Computed values

crystal, space group, case, theory, remark, result, measured
VSi2, P3_212, "Pb_V center, 1 in 9", r²SCAN+SOC, doubtful: it includes the strain energy of another functional's geometry, energy of substitution 7.5 eV, -
CaSnO3, R-3, "Y substituting for Ca, 1 in 8", PBEsol, -, calculated widest band gap in the vicinity of the Fermi level 2.872 eV; calculated gap between the highest occupied and lowest unoccupied levels 0.000 eV, "undoped CaSnO3 (R-3): band gap 4.4 eV (powder, optical absorption)"
CuBaP2O7, P-1, "Lu_Ba center, 1 in 4", vdW-DF, doubtful, cell spin magnetic moment 0.394 μB; maximum atom-resolved spin moment 0.556 μB, -
Ru3V2Zr(110), P4/mmm, 4.2 Å film, LDA, -, density of states N(E) averaged over approximately EF ± 0.2 eV 0.929 states/eV per atom, -
Sr2LaFe3O9, P-3m1, -, BEEF-vdW, -, volume 12 Å³ per atom, -
BiMnSe2Br(010), Pnma, 8.0 Å film, HSE06, not the ground state, calculated energy band gap 2.2 eV, -
Ti3VAl2N2, P3m1, -, LDA, doubtful: it includes the strain energy of another functional's geometry, ΔHf -1.4 eV per atom, -
Hf4BN2, Cmcm, "O substituting for N, 1 in 12", LDA, -, density of states N(E) averaged over approximately EF ± 0.4 eV 0.387 states/eV per atom, -
Cd3ZnSTe2Se, Pm, -, B3PW91, -, mixing enthalpy with respect to Amm2 Cd3ZnSTe3 and Amm2 Cd3ZnSSe3 19.25 meV atom⁻¹, -
ZnCdSeTe, I2_12_12_1, "Sb_Se center (site 2 of 2), 1 in 8", r²SCAN+D4, doubtful, energy of substitution 2.1 eV, -
Bi3Ca5, P6_3/mcm, "Ca_Bi^× center, 32-atom cell", r2SCAN, -, average outward breathing displacement of the defect's nearest neighbours 0.088 angstrom; largest displacement magnitude among host-lattice atoms 0.661 angstrom, -
MoZr2Hf2C5, R3m, "Va_Hf^× center (site 1 of 2), 30-atom cell", r2SCAN, "doubtful: the cells may differ in a second way, such as a distortion that only some of them made, so their differences needn't come from the stated change", density of states N(E) averaged over approximately EF ± 0.4 eV 0.350 states/eV per atom, -